Ga3AlN4 in Cmm2, no. 35, with +1% equibiaxial strain applied parallel to (110) by LDA => lattice constant a 6.230 Å, lattice constant b 6.332 Å, lattice constant c 4.477 Å
Ge2N2O in Cmc2_1, no. 36 by GGA-PBEsol => lattice constant a 9.344 Å, lattice constant b 5.783 Å, lattice constant c 5.127 Å, density 4.539 g/cm³, mean distance to the nearest neighbour 1.790 Å, mean distance from Ge to its 4 nearest neighbours 1.816 Å; vs experiment: a = 9.312, b = 5.755, c = 5.105 Å (diffraction, on the paper's own axes)
Mo4S5Se3 in Pm, no. 6 by PBE+D3(BJ) => lattice constant a 5.533 Å, lattice constant b 3.196 Å, lattice constant c 12.34 Å, density 5.943 g/cm³, mean distance to the nearest neighbour 2.431 Å, β of the conventional cell 90.01 °
Zn2SSe in I-42m, no. 121, P substituting for S (P_S) (site 2 of 2), 12.5% P-doped by GGA-PBEsol => lattice constant a 5.462 Å, lattice constant c 22.22 Å, mean distance from the doped site to its 4 nearest neighbours 2.305 Å, change in volume per atom 0.057 %
Sc2PCl2I, Se substituting for I (Se_I) in a sheet, 1/4 substitution by GGA-PBEsol => lattice constant a 3.625 Å, lattice constant b 7.094 Å, height between the outermost atoms 8.962 Å, mean distance from the doped site to its 3 nearest neighbours 2.633 Å, change in area per atom -3.889 %
zinc-blende SiGe, Ga substituting for Si (Ga_Si), 1/16 substitution by GGA-PBEsol => lattice constant a 5.564 Å, mean distance from the doped site to its 4 nearest neighbours 2.434 Å, change in volume per atom 0.411 %
Ag9In2Sn in P2/m, Cu substituting for Ag (site 4 of 4), 1 in 18 by GGA-PBEsol => lattice constant a 5.863 Å, lattice constant b 4.113 Å, lattice constant c 9.259 Å, mean distance from the doped site to its 12 nearest neighbours 2.889 Å, change in volume per atom -1.232 %
α-MgPd3 in I4/mmm, Cd substituting for Pd (site 1 of 3), 8.33% Cd by r²SCAN => lattice constant a 4.055 Å, lattice constant c 15.09 Å, mean distance from the doped site to its 12 nearest neighbours 2.807 Å, change in volume per atom 1.960 %
Ag3Sb in Pmm2, no. 25, Mg substituting for Ag (Mg_Ag) (site 3 of 3), 1/24 substitution by LDA (remark: doubtful: the k-mesh, or the interpolation on it, may be too coarse) => lattice constant a 3.217 Å, lattice constant b 4.599 Å, lattice constant c 4.969 Å
Si2GeN4 in P21/m, C substituting for N (site 2 of 4), 1 in 16 by GGA-PBEsol => lattice constant a 7.787 Å, lattice constant b 2.984 Å, lattice constant c 7.806 Å, mean distance from the doped site to its 3 nearest neighbours 1.815 Å, change in volume per atom 1.327 %
TiVAl2O6 in R-3, no. 148 by GGA-PBEsol => lattice constant a 4.958 Å, lattice constant c 14.12 Å
YSc2In2N5 in I4mm by GGA-PBEsol => lattice constant a 3.278 Å, lattice constant c 23.17 Å
SiSn in P3m1, no. 156 by LDA => lattice constant a 4.179 Å, lattice constant c 10.41 Å
Ge2TiSiN4O2 in P1, no. 1, C substituting for N (C_N) (site 2 of 4), 8.33% C-doped by GGA-PBEsol => lattice constant a 5.196 Å, lattice constant b 5.531 Å, lattice constant c 5.534 Å, mean distance from the doped site to its 3 nearest neighbours 1.909 Å, change in volume per atom 1.052 %
InGaS2 in P63mc, Pb substituting for Ga, 12.5% Pb by r2SCAN+D3(BJ) => lattice constant a 3.757 Å, lattice constant c 16.05 Å, mean distance from the doped site to its 4 nearest neighbours 2.742 Å, change in volume per atom 2.913 %
Ga2Al3As5 in Imm2 by GGA-PBEsol => lattice constant a 4.016 Å, lattice constant b 20.06 Å, lattice constant c 5.668 Å, density 4.327 g/cm³, mean distance to the nearest neighbour 2.455 Å, mean distance from Ga to its 4 nearest neighbours 2.455 Å